Computed values

B6P3BiSb2 (P3m1) was studied in HSE (remark: doubtful), where its calculated bandgap equals 0.28 eV.
Within DD-r2SCANH, 3R-GaSe (+1.6% uniaxial strain along [1-100]) is found to have a calculated bandgap of 1.94 eV. When unstrained GaSe (R3m) is measured, the band gap is 2.0 eV.
Within HSE, Pb3ZrTi2O9 (Cmmm) (at 6 GPa) is found to have a calculated bandgap of 3.22 eV.
Sn2Si2CGe3 (Cmm2) was studied in r²SCAN, where its calculated bandgap equals 0.00 eV.